| Crystal | Symmetry | Case | Method | Remark | Result | observed |
|---|---|---|---|---|---|---|
| the gas-phase dissociative electron attachment e⁻ + Rh(dmae) → Rh⁻ + dmae | - | dmae: 2-dimethylaminoethoxo | r²SCAN-D4//ωB97X-D3(BJ) | not checked against measurements; a ground state's spin is unsure; an atom's spin-orbit lowering may be too small | 0 K thermochemical threshold energy 2.06 eV | - |
| bare Cu(111) | - | reaction Hf(NMe2)4 → Hf(NMe2)3* + NMe2* (Hf(NMe2)4 = tetrakis(dimethylamido)hafnium) at a full inhibitor layer of diethyl sulfide (bound by Et2S → C4H9S* + ½ H2; 2.7 per nm²), less one molecule per cell,, 1.48 nm² cell | r²SCAN+rVV10 | not checked against measurements; the inhibitors move aside, over an unknown barrier | reaction energy before product desorption, relative to the separated reactants -0.39 eV | - |
| gaseous Ru(CO)2 | - | name: dicarbonylruthenium | CCSD(T)//ωB97X-D3(BJ) | not checked against measurements | vertical IE 7.74 eV; adiabatic ionization potential 7.63 eV; vertical EA 1.02 eV; adiabatic electron affinity (AEA) 1.32 eV; vertical electron detachment energy of the anion 2.13 eV | - |
| borosilicate glass with four B to 15 Si (modelled as Si30B8O72) | - | reaction B-O + HF → B-F + H-O of one molecule with one B-O bond, at the bond with the lowest transition state found | rev-vdW-DF2 on r²SCAN+rVV10 geometries | barely checked against measurements; the glass is a bond-switching model; probably about 0.2 eV too low, to judge by coupled cluster on molecules | activation barrier ΔE‡ referenced to the molecule's most stable precursor state at the bond 0.82 eV | - |
| reaction cyclo[CH2CH2CHCHCH]* → CpH* + H* on Si-terminated C49-TiSi2(021) (axes a < c < b) | - | - | RPBE//rev-vdW-DF2 | - | intrinsic activation energy of the surface step, from the adsorbed reactant 0.99 eV | - |
| pristine (101) facet of anatase TiO2 | - | C atom (in C5HF6O2; bonded to O and 2 C; one of 2 alike) of reacted hexafluoroacetylacetone (enol) (split into C5HF6O2 (on Ti) and H (on O)), surface coverage 0.86 nm⁻² | r²SCAN on r²SCAN+rVV10 geometries | other products may be lower | C Bader charge (ground state) 0.86 e; peak-to-peak variation of the initial-state carbon 1s shift among like atoms 0.09 eV | - |
| thermal ALD of Ru on Ru(0001) from Ru(CH3)Cp(CO)2, then O3 | - | doses: 10 Pa for 2 s then 100 Pa for 10 s, with 5 s purges | a mean-field microkinetic model on optB88-vdW//rev-vdW-DF2 (worse than guessing on published processes) | this model missed its lab check; the model has no sink for the precursor's carbon, so any that stays limits growth; near this end, the cycles swing, perhaps falsely, and their mean is taken | T_min of the ALD window (scan range 50–400 °C) 225 °C | - |
| a fault with a vector of about [0.66 -0.34 0.19], which began as the Al-rich antiphase boundary on (1 1 1) with displacement vector 1/2[1 -1 1] in CsCl-type RhAl | - | - | LAK + Landauer transport | the same calculation in r2SCAN missed its lab check on pure metals' clean boundaries; it slid to another displacement vector as it relaxed; may not be converged | ASR (area-specific resistance) 2.74 fΩ m²; mean reflection coefficient for electrons 52.7 %; Landauer G/A 0.1926 ×10¹⁵ S/m² | - |
| reaction Ti(CH3CH(CH3)O)2* + H* → Ti(CH3CH(CH3)O)* + CH3CH(CH3)OH* on Al-terminated Al3Ti(110) | - | - | RPBE//rev-vdW-DF2 | this method puts whole depositions too far uphill | reaction energy with each species adsorbed separately 0.99 eV | - |
| Pd at the Cu(111)/Ru(0001) coincidence interface | - | 1 solute per 0.72 nm², 13:12 surface unit cell match, twist angle 16.1°, Ru strain -2.7% and -2.7% | DFT-r2SCAN | not checked against measurements; an idealized interface, with no sites tried inside the Ru | segregation energy at the most stable site, relative to a substitutional site in bulk Cu (negative = favorable segregation) 0.03 eV | - |
| zirconium ruthenium phosphide (ZrRuP) | Pnma | lattice parameters b < a < c | DFT-r2SCAN | - | lattice parameter along the a axis 6.449 Å; unit cell dimension b 3.880 Å; c-axis length 7.318 Å | a = 6.417, b = 3.862, c = 7.322 Å (on the paper's own axes) |
| Cu in place of one Si atom 2.7 Å below the Si-terminated hexagonal MoSi2(10-11) surface | - | - | r²SCAN+rVV10 on rescaled rev-vdW-DF2 geometries | the same calculation in rev-vdW-DF2 missed its lab check on pure metals | Cu_Si defect formation energy with chemical potentials from solid Cu and solid Si 1.03 eV; E_seg (vs. equivalent site 4.5 Å deep, negative when this site is preferred) -0.15 eV | - |